Computed values

Q: What does rVV10 give for C12H8N4O2 (C2/m, no. 12)?
A: The formation enthalpy is -0.1 eV per atom.

Q: What does PBEsol+D3(BJ) give for LaOS (Cmce, no. 64) (-3.6% (010) biaxial strain)?
A: The calculated lowest direct bandgap is 1.958 eV.

Q: What does GGA-PBEsol give for SSbY (Pmmn, no. 59) (with the lattice vectors of YAsS)?
A: The mean density of states in a window of roughly ±0.4 eV centred on E_F is 0.093 states/eV per atom, the arithmetic mean of the Voigt and Reuss shear moduli is 68.13 GPa, the isotropic Young's modulus in the Voigt–Reuss–Hill (VRH) scheme is 176.0 GPa, the Voigt-Reuss-Hill Poisson ratio ν_VRH is 0.292, the polycrystalline longitudinal elastic wave velocity v_l is 5.887 km s⁻¹ and the polycrystalline transverse sound velocity is 3.192 km s⁻¹.

Q: What does MACE-MPA-0 (machine-learned potential) give for Pt3Sb2Sn (Cmcm, no. 63) (remark: without LO-TO splitting)?
A: The highest phonon wavenumber at q = 0 (without LO–TO splitting) is 175 1/cm.

Q: What does PET-OMat-S+D3(BJ) (machine-learned potential) give for sulphur dioxide (Aea2, no. 41) (-0.8% uniaxial deformation along [100])?
A: The mean atomic volume is 18 Å3/atom.
In the lab, unstrained SO2 (Aea2) shows a volume of 18.45 Å³/atom (143 K, diffraction).

Q: What does GGA-PBEsol give for Co5Ni2Pd (R3m, no. 160)?
A: The formation enthalpy is 0.1 eV per atom.

Task: estimate the HSE result for MgTe (F-43m).
Answer: calculated band gap 3.3 eV
When it is measured, the band gap is 3.6 eV.

Q: What does HSE give for Ge4Hf3Rh4Ti (Pm, no. 6)?
A: The mean density of states in a window of roughly ±0.4 eV centred on E_F is 0.484 states/eV per atom.

Q: What does GGA-PBEsol give for foordite (Nb2O6Sn)?
A: The hole effective mass (harmonic mean over directions) is 0.884 m₀.

Q: What does vdW-DF2 give for C14H26PdO6 (P-1, no. 2) (remark: doubtful: it includes the strain energy of another functional's geometry)?
A: The formation enthalpy is -0.4 eV per atom.

Q: What does r²SCAN give for Ga3InNi4 (R-3m, no. 166) (uniaxially strained by +4.5% along [11-20], zero transverse strain)?
A: The average nearest-neighbor distance ⟨d_NN⟩ is 2.468 Å, the shortest Ga nearest-neighbour distance is 2.385 Å and the largest Ga–ligand distance in the first coordination shell is 2.627 Å.

Q: What does r²SCAN give for N5Nb2TiZr2 (R3m, no. 160)?
A: The formation enthalpy is -1.6 eV per atom.

Task: estimate the HSE result for CrCsP2S7 (C2, no. 5).
Answer: largest atomic spin magnetic moment 2.943 μB

Task: estimate the PET-OMAD-S (machine-learned potential) result for Al3As2B3Sb4 (P3m1, no. 156).
Answer: C44 25.23 GPa, Voigt-Reuss-Hill Poisson ratio ν_VRH 0.304, empirically estimated Vickers hardness 4.916 GPa, polycrystalline longitudinal elastic wave velocity v_l 4.876 km s⁻¹, polycrystalline transverse sound velocity 2.588 km s⁻¹ and θ_D from the mean sound velocity 310.3 K

Q: What does TM give for CdLiPtV (F-43m, no. 216)?
A: The hole effective mass (harmonic mean over directions) is 0.267 m₀.

Task: estimate the DFT-LDA result for CrFe2NZn (P4/mmm, no. 123) (remark: doubtful: it includes the strain energy of another functional's geometry).
Answer: formation enthalpy -0.4 eV per atom